1. BiF3 (space group P63/mmc): DFT-PBEsol formation energy -2.39 eV/atom [measured: BiF3 (phase not stated): formation enthalpy = -910.8 kJ/mol (298 K)]
2. alpha-PbO2-type tin dioxide (space group Pbcn): Boltzmann equation in r2SCAN mean lattice thermal conductivity at 300 K by the Boltzmann equation in r2SCAN 27.57 W/(m K) [measured: SnO2 (P42/mnm): thermal conductivity = 30.4 W/(m K) (328 K)]
3. AcF3 (space group Pmmn): DFT-r2SCAN computed least direct gap 8.52 eV
4. N₂SSc₃ (space group P3̄m1): phonons alone in r2SCAN, at 300 K mean free path of electrons at 300 K in r2SCAN 13.2 nm
5. Mg₂PtSb (space group Fm3̄m): DFT-r2SCAN magnetic moment 0.00 μB/atom
6. β-bismuth niobate: DFT-HSE06 computed least direct gap 3.85 eV [measured: band gap = 3.36 eV (powder, diffuse reflectance)]
7. AlAuHf (space group Pnma): DFT-r2SCAN (remark: the magnetic order is undecided) magnetic moment 0.00 μB/atom
8. Ge₃Na₃Ni (space group Cmcm): DFT (LDA) volume 21.0 Å³/atom
9. Na3BH4 (space group I-4m2): DFT-r2SCAN volume 17.3 Å³/atom
10. BaPtAs (space group P63/mmc): DFT-r2SCAN phonon-limited resistivity at 300 K along the best direction 50.98 μΩ cm, ratio of the highest to the lowest resistivity by direction 18.20, phonon-limited resistivity at 77 K by Ziman's formula in r2SCAN 16.30 μΩ cm, rise of the phonon-limited resistivity with temperature at 300 K in r2SCAN 0.34 % per K, Drude lifetime of the electrons at 300 K in r2SCAN 3.3 fs, plasma energy in r2SCAN 4.43 eV
11. AgBSe₄Sn (space group I4̄): DFT-r2SCAN electronic permittivity 8.22
12. RhPdBe2 (space group P4/mmm): DFT-r2SCAN magnetic moment 0.00 μB/atom
13. RbScSe₂ (space group R3̄m): DFT-HSE06 computed least direct gap 3.12 eV
14. RbGeBr₃ (rubidium germanium bromide) (space group Pna2₁): r2SCAN+rVV10 volume 33.9 Å³/atom [measured: volume = 34.80 Å³/atom (diffraction)]
15. CdHNi₃ (space group Pm3̄m): DFT-r2SCAN largest atomic moment 0.29 μB, magnetisation 0.17 T, size of the spin polarisation at Fermi level 77 %, lead of parallel spins over the best other order 11 meV per magnetic atom
16. BiCd₂O₆V (space group Cmc2₁): r2SCAN, for one domain at 0 K size of the longitudinal piezoelectric coefficient d along c 3.9 pC/N